First-principles data

Task: estimate the PET-MAD-S 1.6 (machine-learned potential) result for HfGeSe (P4/nmm, #129).
Answer: volume per atom 18.9 A^3/atom
Measurements on HfGeSe (P4/nmm) find a volume of 18.61 Å³/atom (diffraction).

Task: estimate the EAM (force field) result for Al2MoTi3 (Cmmm, #65) (biaxially strained by +1.5% in the (100) plane).
Answer: volume per atom 17.8 A^3/atom

Task: estimate the hybrid DFT (HSE06) result for γ-trigermanium tetranitride (Fd-3m, #227) (biaxially strained by -1.6% in the (110) plane).
Answer: volume per atom 9.6 A^3/atom

Q: What does rVV10 give for C18H10F6 (P-1, #2) (P = 6 GPa)?
A: The volume per atom is 8.2 A^3/atom.
Measurements on C18H10F6 (P-1) at ambient pressure find a volume of 10.45 Å³/atom (183 K, diffraction).